Calculated properties

Crystal; Space group; Case; Theory; Remark; E_form [eV/atom]; expt.
LaCuGe; P63/mmc; -; GGA-PBEsol; -; -0.67; -
NiHf; R-3m; -; r²SCAN; -; -0.14; NiHf (Cmcm): formation enthalpy -96.6 kJ/mol (298 K, direct synthesis calorimetry)
Rh4Zn3Sn; I4/mmm; -; SevenNet-0 (machine-learned potential); -; -0.49; -
FePdB2; Imma; -; GGA-PBEsol; -; -0.19; -
Ru2Al3Ga; C2; -; PET-OMat-S (machine-learned potential); -; -0.58; -
Hf2Ge2TiO10; R3m; -; MS1; doubtful: it includes the strain energy of another functional's geometry; -2.41; -
V5Se2; I4/mmm; -; optPBE-vdW; -; -0.37; -
Li2ThBi2; P-3m1; -; GGA-PBEsol; -; -0.57; -
Ga3B2As5; Imm2; -; r²SCAN; -; -0.18; -
AuCu3Sn4; P-3m1; -; r²SCAN; -; -0.04; -
Mn2N; Pbcn; ferromagnetically ordered; optPBE-vdW; -; -0.36; -
Pb3Be2S5; I4/mmm; -; HSE; -; -0.41; -